Simulation summary

Q: What does r2SCAN+rVV10 give for triclinic C10H12CdN4O4 (P-1)?
A: The calculated band gap is 4.12 eV.

Task: estimate the r2SCAN+rVV10 result for C9H7Mo2N7O6 (P-1).
Answer: calculated band gap 2.30 eV

Q: What does r2SCAN+rVV10 give for monoclinic Ag2Br8PbRu (P2/m)?
A: The calculated band gap is 0.00 eV.

Q: What does DFT-HSE06 give for triclinic C15H14O2 (P-1)?
A: The calculated band gap is 3.26 eV.

Task: estimate the DFT-HSE06 result for K2InP2S7 (C2/m).
Answer: calculated band gap 3.00 eV

Task: estimate the DFT-HSE06 result for tetragonal B2Ru5SiZr2 (P4/mbm).
Answer: calculated band gap 0.00 eV

Task: estimate the DFT-HSE06 result for C30H30HgN4 (P-1).
Answer: calculated band gap 2.47 eV

Task: estimate the DFT-HSE06 result for Cu2WSe4 (P-42m).
Answer: calculated band gap 1.65 eV

Q: What does DFT-HSE06 give for Sr2MgRhO6 (I4/m)?
A: The calculated band gap is 1.01 eV.

Q: What does DFT-HSE06 give for rhombohedral Np3S8Th5 (R-3m)?
A: The calculated band gap is 0.00 eV.

Q: What does r2SCAN+rVV10 give for triclinic RbSSbSe (P-1)?
A: The calculated band gap is 1.75 eV.

Q: What does DFT-HSE06 give for monoclinic I6LiPa (C2)?
A: The calculated band gap is 2.43 eV.

Task: estimate the DFT-r2SCAN result for trigonal AsHSrZn (P3m1).
Answer: calculated band gap 1.66 eV

Task: estimate the DFT-HSE06 result for monoclinic ClIMoO2 (Cc).
Answer: calculated band gap 1.19 eV

Task: estimate the DFT-HSE06 result for triclinic C5H11F4N2P (P-1).
Answer: calculated band gap 5.01 eV

Task: estimate the DFT-HSE06 result for monoclinic aluminum tantalate (P2_1/c).
Answer: calculated band gap 4.01 eV

Q: What does DFT-r2SCAN give for orthorhombic MoPtRhTa (Pmmm)?
A: The calculated band gap is 0.00 eV.

Q: What does DFT-HSE06 give for tetragonal lanthanum diselenide (P4bm)?
A: The calculated band gap is 0.71 eV.
When LaSe2 (P21/c) is measured, the band gap is 1.06 eV (film, optical transmission).

Q: What does DFT-HSE06 give for triclinic C18H18Bi2Br6S4 (P-1)?
A: The calculated band gap is 3.01 eV.

Task: estimate the GW (G0W0@r2SCAN) result for rhombohedral zinc zirconate (R-3c).
Answer: calculated band gap 5.70 eV

Q: What does DFT-HSE06 give for Sr2CaBiN (P4/mmm)?
A: The calculated band gap is 0.64 eV.

Q: What does DFT-r2SCAN give for tetragonal Au4Mg3Pd (P4/mmm)?
A: The calculated band gap is 0.00 eV.

Task: estimate the DFT-HSE06 result for orthorhombic Ag3SbTe4 (Pmn2_1).
Answer: calculated band gap 0.22 eV

Task: estimate the DFT-HSE06 result for cubic manganese sulfate (F-43m).
Answer: calculated band gap 5.97 eV